Q: What does r2SCAN give for Mn7Fe2 (P-62m)?
A: The volume is 10 Å³/atom.

Q: What does HISS give for PbTaY (P4/nmm) (remark: without LO-TO splitting)?
A: The highest optical phonon frequency at Γ is 179 cm-1.

Task: estimate the BEEF-vdW result for VFeNi2 (P4/mmm) (+1% biaxial strain in the (001) plane) (remark: doubtful).
Answer: mean density of states in a window of roughly ±0.2 eV centred on EF 0.852 states/eV per atom, mean carrier speed at the Fermi energy 2.001 10⁵ m/s, electron spin polarization in an energy window around EF -93.14 %, highest spin moment of any atom 2.001 μB, E(ε) − E(0) 1.744 meV per atom and mean in-plane normal stress in the tension-positive convention 2.313 GPa

Task: estimate the rev-vdW-DF2 result for SnCdSSe (P63mc).
Answer: volume 30 Å³/atom

Q: What does SevenNet-l3i5 (machine-learned potential) give for Ge5Si4C (Imm2) (+1% biaxial strain in the (001) plane, other dimensions held)?
A: The E(ε) − E(0) is 2.153 meV per atom and the mean in-plane normal stress in the tension-positive convention is 1.726 GPa.

Task: estimate the r2SCAN result for YTaN2 (P3m1) (P3m1 order with 38% unlike pairs).
Answer: ΔEf -1.6 eV per atom

Task: estimate the PBEsol result for L21 GaFe2Ti.
Answer: volume 12 Å³/atom
In experiments on it, the volume is 12.54 Å³/atom (diffraction).

Q: What does TASK give for Cu2Mg2Ba3As4 (P-3m1) (-1% uniaxial strain along [11-20])?
A: The calculated electronic band gap is 0.7 eV.

Q: What does r2SCAN give for InK2CsBr4 (I4/mmm) (at 2 GPa)?
A: The volume is 36 Å³/atom.

Task: estimate the TM result for GaTiIr2 (Fm-3m).
Answer: mean density of states in a window of roughly ±0.2 eV centred on EF 1.281 states/eV per atom and mean carrier speed at the Fermi energy 1.866 10⁵ m/s

Q: What does GFN1-xTB (tight binding) give for spinel Si3N4 (+1.6% uniaxial strain along [110])?
A: The directionally averaged hole effective mass (harmonic mean) is 0.917 m₀, the E(ε) − E(0) is 3.217 meV per atom and the axial stress under uniaxial loading (tensile positive) is 7.075 GPa.

Q: What does EV93 give for In2CaSiO6 (Cc) (-2.4% biaxial strain in the (001) plane)?
A: The CBM effective mass is 0.39 m₀.

Q: What does MACE-MPA-0 (machine-learned potential) give for Ir3Pt2Ni (C2/m)?
A: The volume is 14 Å³/atom.

Q: What does HSE06 give for NiW3Ti2 (C2)?
A: The calculated electronic band gap is 0.0 eV.

Task: estimate the r2SCAN result for La2Cu2Au3 (C2/m) (at 2 GPa).
Answer: mean density of states in a window of roughly ±0.2 eV centred on EF 0.559 states/eV per atom

Task: estimate the LDA result for SnZn5Se4Te2 (Pmm2) (remark: doubtful: it includes the strain energy of another functional's geometry).
Answer: ΔEf -0.1 eV per atom

Q: What does rev-vdW-DF2 give for HgBr2 (Cmc21) (at 4.5 GPa)?
A: The wavenumber of the lowest-lying optical phonon at the Brillouin zone centre (negative if imaginary) is 28.82 cm-1.

Task: estimate the r2SCAN result for RhAuO2 (R-3m) (+1.8% shear strain between [1-100] and [0001]) (remark: doubtful).
Answer: CBM effective mass 0.54 m₀

Q: What does PBEsol give for Ge3Sn2Se2Te3 (C2/m)?
A: The G_Hill is 34.08 GPa, the isotropic Young's modulus in the Voigt–Reuss–Hill (VRH) scheme is 84.01 GPa, the Poisson's ratio from the Hill-averaged bulk and shear moduli is 0.233, the vL (polycrystal) is 3.924 km/s, the polycrystalline transverse sound velocity is 2.317 km/s and the elastic Debye temperature θD is 257.8 K.

Task: estimate the TASK result for Te2Se (P63mc) (+1.5% uniaxial strain along [0001]) (remark: doubtful).
Answer: directionally averaged hole effective mass (harmonic mean) 0.445 m₀

Q: What does BEEF-vdW give for NaCaLuH6 (P-6) (+1.6% biaxial strain in the (11-20) plane) (remark: doubtful)?
A: The directionally averaged hole effective mass (harmonic mean) is 1.421 m₀.

Task: estimate the HSE06 result for Fe6ZrGe4Si2 (P6/mmm) (remark: doubtful: this method may have relaxed the cell to another structure than the given one).
Answer: volume 14 Å³/atom

Q: What does HSE06+D3(BJ) give for ordered Hf0.5Zr0.5Se5 (Amm2) (-3.6% biaxial strain in the (001) plane)?
A: The volume is 23 Å³/atom.

Task: estimate the r2SCAN result for ReVZr2Ge2 (P-4m2).
Answer: volume 17 Å³/atom